{"formula": "ZnB₁₂C₂", "sg": "No. 74", "xc": "r²SCAN", "K_0 [GPa]": 240}
{"formula": "SnGe2O6", "sg": "P42/mnm", "xc": "the study of doping limits (r²SCAN, against HSE06's band edges)", "Fermi-level limit for hole doping, measured upward from the top of the valence band [eV]": 0.65}
{"formula": "GaV₂O₄ (001)", "sg": "No. 141", "xc": "BEEF-vdW, on RPBE's structures", "H adsorption energy (BEEF-vdW) [eV]": 0.10}
{"formula": "hexagonal diamond Si", "xc": "HSE06", "p-type Fermi surface complexity factor calculated with the HSE06 hybrid functional": 1.1, "smallest eigenvalue of the HSE06 hole effective mass tensor [m_0]": 0.38, "m_h* in the heaviest direction (HSE06) [m_0]": 0.57, "minimum vertical separation between the two highest valence bands near the VBM (HSE06) [eV]": 0.03, "assured hole Fermi surface complexity factor (HSE06)": 1.1, "assured hole DOS mass m_dh calculated with the HSE06 hybrid functional [m_0]": 0.45}
{"formula": "CaCu₂S₂ (01-11)", "sg": "No. 164", "xc": "r²SCAN+rVV10", "γ_surf [J m-2]": 0.54}
{"formula": "GdBi₃₁O₁₆Se₃₂", "sg": "No. 1", "xc": "HSE06", "computed bandgap [eV]": 1.05}
{"formula": "ferroelectric KDP (KH₂PO₄)", "xc": "r²SCAN", "calculated density [g cm⁻³]": 2.33, "signed distance to the hull of all other phases (positive above) [meV/atom]": -23, "cohesive energy [eV atom⁻¹]": 4.50, "measured": "KH2PO4 (I-42d): density = 2.34 g/cm³ (single crystal, at 273 or 293 K)"}
{"formula": "Ti₂Fe₄BeAl (111)", "sg": "No. 123", "xc": "r²SCAN", "γ_surf [J m-2]": 2.03}
{"formula": "CdCN₂ (110)", "sg": "No. 122", "xc": "r²SCAN", "γ_surf [J m-2]": 0.39}
{"formula": "Na₃AsSe₃", "sg": "No. 198", "xc": "HSE06", "computed bandgap [eV]": 2.83}
{"formula": "TiSn₃", "sg": "No. 136", "xc": "PBEsol", "calculated density [g cm⁻³]": 6.90, "signed distance to the hull of all other phases (positive above) [meV/atom]": 31, "total DOS at the Fermi energy [per eV per atom]": 0.36}
{"formula": "Ac2Pd6Si", "sg": "Pmmn", "case": "(110) surface", "xc": "LDA", "E_vac − E_F [eV]": 4.06}
{"formula": "ZrW₂O₈", "sg": "No. 5", "xc": "r²SCAN+rVV10", "computed bandgap [eV]": 1.75, "measured": "ZrW2O8 (P213): band gap = 4.0 eV (powder)"}
{"formula": "GdGa₂", "sg": "No. 191", "xc": "r²SCAN", "atomic volume [A^3/atom]": 21.3, "measured": "volume = 21.30 Å³/atom (diffraction)"}
{"formula": "Ni(N₂)(NO₃)₂", "sg": "No. 7", "xc": "r²SCAN+U+rVV10", "remark": "the magnetic order is undecided", "highest magnetic moment on any atom [μ_B]": 1.71, "magnetization [T]": 0.16, "energy gain of the FM state over the most stable alternative spin configuration [meV per magnetic atom]": 0.0}
{"formula": "YCoSi", "sg": "No. 129", "xc": "r²SCAN", "atomic volume [A^3/atom]": 17.3}